Simulation summary

Experiment gives bulk GaAs (cubic, F-43m) a band gap of 1.42 eV (direct). PBE+D3(BJ) gives the (110) face of gallium arsenide (GaAs) (10.0 Å film) a calculated smallest valence-to-conduction band gap at the same k-point of 1.044 eV.
DFT-LDA predicts that the (001) surface of TiGe2O6 (C2) (5.8 Å film) has an ionization potential of 7.49 eV.
WC predicts that the (111) face of cubic Al₃Ag (Pm3̄m, #221) (18.8 Å film) (remark: doubtful: it includes the strain energy of another functional's geometry) has a surface energy per unit area of 0.79 J m-2.
As measured, TiCo2Sn (Fm-3m) has a = 6.076 Å (diffraction). r2SCAN meta-GGA gives L21 TiCo₂Sn an a-axis length of 6.060 angstrom.
PBE+D3 gives the (001) face of FeB-type lanthanum monosilicide (Pnma, #62) (8.9 Å film) a work function φ of 3.22 eV.
LAK predicts that O-site P (next to 2 Ir and 1 Ru) in orthorhombic RuIrO₄ (Cmmm, #65) (under -1.5% of biaxial strain in the (100) plane ({110} on the underlying tetragonal axes), 1 in 16) has an electronic DOS in a window of about ±0.4 eV centered on the Fermi energy of 0.469 states/eV per atom.
GGA-PBEsol predicts that the (001) surface of rock-salt YAs (Fm-3m) (5.8 Å film) has a calculated bandgap energy of 0.00 eV.
MACE-MPA-0 (machine-learned potential) gives orthorhombic rubidium aluminate (RbAlO₂) (Pna2₁, #33) a ΔEf of -2.68 eV atom⁻¹.